Computed values

Formula  Space group  System  Method  Remark  Result  experiment
Ag$_2$Cs$_3$KSb$_2$  Pm, #6  -  DFT (PBEsol)  -  E$_f$ -0.38 eV/atom  -
cubic dimagnesium germanide  -  vanadium dopant on a Mg site, 1/32 substitution  HLE16  doubtful  calculated widest DOS gap near the Fermi level E$_F$ 0.238 eV  undoped Mg2Ge (Fm-3m): band gap 0.74 eV (extrapolated to 0 K)
Br$_5$Cs$_2$MoO  I4mm, #107  -  DFT (r2SCAN)  -  E$_f$ -1.67 eV/atom  -
MnIr3Al2  P4/mmm  neutral Al vacancy, 24-atom cell  TM  -  average DOS within approximately ±0.4 eV of the Fermi level 0.524 states/eV per atom; spin polarization ratio near the Fermi energy -3.01 %; net spin magnetisation per cell 0.410 μ_B; largest atomic spin magnetic moment 3.481 μ_B  -
La$_3$NiRh$_2$Sn$_3$  P$\bar{6}$2m, #189  (10$\bar{1}$0) facet, 19.4 Å thick film  hybrid DFT (HSE06)  -  vacuum work function 2.53 eV  -
TaSiC2  P-4m2  neutral Si vacancy, 32-atom cell  DFT (r2SCAN)  -  average DOS within approximately ±0.4 eV of the Fermi level 0.300 states/eV per atom  -
In$_6$S$_2$Se$_3$Te  Cm, #8  neutral S vacancy defect (VS) (site 2 of 2), 36-atom supercell, elemental reference states  r²SCAN+D3(BJ)  -  energy of formation 2.91 eV  -
Ga$_2$MgN$_4$Sn  Pm, #6  -  DFT (r2SCAN)  -  a 5.346 Å; b 3.295 Å; c lattice constant 5.731 Å  -
In2TeS4  I4/m  -  PBE0  -  calculated widest DOS gap near the Fermi level E$_F$ 3.078 eV; calculated gap between the highest occupied and lowest unoccupied levels 3.078 eV  -
CsHg$_2$SeTe$_3$Tl  P1, #1  -  DFT (r2SCAN)  -  effective mass of electrons 0.39 m_0  -
RhTi$_7$  Immm, #71  (100) facet, 7.7 Å thick film  DFT (r2SCAN)  -  mean nearest-neighbour distance 2.635 Å; extent of the slab's atomic coordinates along the surface normal 6.038 Å; min. internuclear distance 2.450 Å  -
BaMg$_2$S$_3$  Immm, #71  neutral Ba vacancy defect (VBa), 30-atom simulation cell  DFT (r2SCAN)  -  largest atomic spin magnetic moment 0.196 μ_B  -
SScSe  P$\bar{1}$, #2  -  HSE12  -  calculated minimum vertical band gap 2.385 eV  -
Ga$_2$PoSe$_4$  I4/m, #87  (101) facet, 9.7 Å thick film  DFT (LDA)  -  valence band maximum below the vacuum level 5.56 eV  -
Al$_2$MoW$_4$  R$\bar{3}$m, #166  -  DFT (LDA)  -  calculated energy band gap 0.00 eV  -
AcCl$_4$Cs  Fd$\bar{3}$m, #227  -  DFT (r2SCAN)  -  calculated energy band gap 4.16 eV  -